Compound; Symmetry; System; lab value; Functional; Remark; Result
Au6PNbS8; P-4m2; -; -; WC; -; computed smallest direct gap 0.456 eV
tetragonal K2ZnGeSe4; P4/nbm; on the lattice of Rb2ZnGeSe4; -; DFT-HSE06; -; computed smallest direct gap 2.454 eV
monoclinic HfZrS3Se; Cm; -; -; HSE06+D3(BJ); -; computed smallest direct gap 1.574 eV
monoclinic C6H10S2; P21/c; +1.5% biaxial strain in the (001) plane, other dimensions held; -; r²SCAN+D3(BJ); -; computed smallest direct gap 3.737 eV
tetragonal Zn4O3Se; I-42m; on the lattice of Zn4O3S; -; DFT-PBEsol; -; computed smallest direct gap 0.469 eV
monoclinic AuTlI4; C2/m; at 0.5 GPa; -; DFT-HSE06; -; "computed smallest direct gap 1.344 eV; median energy of the optical transitions 5.035 eV"
trigonal RbGaBiH; P3m1; -; -; DFT-HSE06; -; "computed smallest direct gap 0.325 eV; hole mass (harmonic mean over directions) 0.048 m_e"
Kr; Fm-3m; at 6 GPa; Kr (solid, Fm-3m) at ambient pressure: band gap 11.7 eV (from Wannier series limit, n=2 and 3 lines, optical exciton series); M08-SO; -; computed smallest direct gap 10.73 eV
monoclinic Rb2YBiS4; P2/m; -; -; PBE0; -; computed smallest direct gap 3.651 eV
orthorhombic LaPS; Pnma; +3% uniaxial strain along [100]; -; DFT-HSE06; -; "computed smallest direct gap 1.253 eV; energy relative to the unstrained cell 7.632 meV/atom; uniaxial stress, positive in tension 3.490 GPa"
trigonal MgCd5S3Te3; P3m1; on the lattice of MgHg5S3Te3; -; DFT-r2SCAN; -; computed smallest direct gap 0.508 eV
C6FI2N3O6; C2; -; -; r²SCAN+D3(BJ); -; computed smallest direct gap 2.080 eV
Y4Al3N7; R3m; -; -; DFT-HSE06; -; "computed smallest direct gap 1.962 eV; hole mass (harmonic mean over directions) 0.460 m_e"
AgCdGaTe2Se; Cc; +1.5% biaxial strain in the (100) plane; -; PBEsol0; -; computed smallest direct gap 1.501 eV
triclinic Na4Li4HfTiO8; P-1; -; -; M08-SO; -; computed smallest direct gap 6.785 eV
trigonal CaB2F8; P-3m1; -0.8% biaxial strain in the (0001) plane; -; DFT-HSE06; -; computed smallest direct gap 10.41 eV
tetragonal Rb2LiAuH6; I4/mmm; -0.5% uniaxial strain along [100]; -; DFT-HSE06; -; computed smallest direct gap 3.859 eV
tetragonal Cu2CaGeTe4; I-4; -; -; B1WC; -; computed smallest direct gap 0.765 eV
monoclinic Ca2HgC3N6; C2/m; -; -; DFT-HSE06; -; computed smallest direct gap 3.017 eV
trigonal In2Al6Sb5As3; P3m1; -1.5% biaxial strain in the (0001) plane, other dimensions held; -; DFT-HSE06; -; "computed smallest direct gap 0.407 eV; median energy of the optical transitions 4.411 eV"
tetragonal CdSn4S5; I4/mmm; -; -; DFT-r2SCAN; -; computed smallest direct gap 0.788 eV
trigonal CsHgTlCl6; P312; -; -; DFT-HSE06; -; "computed smallest direct gap 3.428 eV; elastic constant C11 25.36 GPa; elastic constant C12 18.88 GPa; elastic constant C13 9.39 GPa; elastic constant C33 14.18 GPa; elastic constant C44 4.74 GPa"
trigonal Li3LaAs2; P-3m1; -; -; r²SCAN+D3(BJ); -; computed smallest direct gap 1.170 eV
trigonal Ti2Sn2S5Se3; P3m1; at 2 GPa; -; HSE12; -; computed smallest direct gap 1.196 eV
cubic lithium orthotantalate; I-43m; -; Li3TaO4 (alloy, Fm-3m): smallest direct gap 4.95 eV (diffuse reflectance); GW (G₀W₀@r²SCAN); -; computed smallest direct gap 6.978 eV
orthorhombic sulfur dioxide; Aea2; at 3 GPa; -; HSE06+D3; -; "computed smallest direct gap 4.915 eV; hole mass (harmonic mean over directions) 1.546 m_e"
tetragonal LiIn5S4Se4; P-42m; -2% uniaxial strain along [110]; -; GW (G₀W₀@HSE06); -; computed smallest direct gap 2.447 eV
monoclinic ZrTiSSe3; Pm; +1.5% uniaxial strain along [001]; -; DFT-HSE06; -; computed smallest direct gap 0.759 eV
rhombohedral YTlSe2; R-3m; -; -; DFT-HSE06; -; computed smallest direct gap 2.622 eV
monoclinic C7H8N4Te; P21; -; -; DSH; -; computed smallest direct gap 3.390 eV
tetragonal ytterbium arsenate; I41/amd; +3% uniaxial strain along [001]; -; HSE12; 4f levels left out; computed smallest direct gap 6.373 eV
Pb2SeBr2; R-3m; -2.4% uniaxial strain along [1-100]; -; rev-vdW-DF2; -; computed smallest direct gap 1.373 eV